Simulation summary

Compound  Space group  Functional  E_form [eV per atom]  lab value
chalcopyrite MgSiP2  I-42d  r2SCAN+rVV10  -0.52  -
Y3Co8Sn4  P63mc, no. 186  r²SCAN  -0.27  -
Ca3YZn4  Amm2, no. 38  r²SCAN  -0.25  -
Zr4Al5  I4/mmm, no. 139  r²SCAN  -0.46  -
ε-VO(PO4)  Cc  r²SCAN  -2.44  VO(PO4) (phase not stated): formation enthalpy = -1658.5 kJ/mol (298 K)
Pb2Ti3O8  C2/m, no. 12  HSE06  -2.56  -
Ba2AuBi  Fm-3m, no. 225  optB86b-vdW  -0.95  -
Ti2CuAl5  Pbam, no. 55  r²SCAN  -0.46  -
AgIn5S8  R-3m, no. 166  r2SCAN+rVV10  -0.69  -
Au4Al3  I4/mmm  r²SCAN  -0.35  -
SrPd  Cmcm, no. 63  r²SCAN  -0.61  -
RbCuHfSe3  P21/m, no. 11  r²SCAN  -1.30  -
Mn3Fe2Si3  Pn-3m, no. 224  r²SCAN  -0.20  -
B2 IrAl  -  r²SCAN  -1.04  formation enthalpy = -185 kJ/mol (give or take 0.018, by direct synthesis calorimetry)
Cu4TiTe4  P-43m, no. 215  r²SCAN  -0.34  -
NaLuTi2O6  Pmn21, no. 31  HSEsol  -3.24  -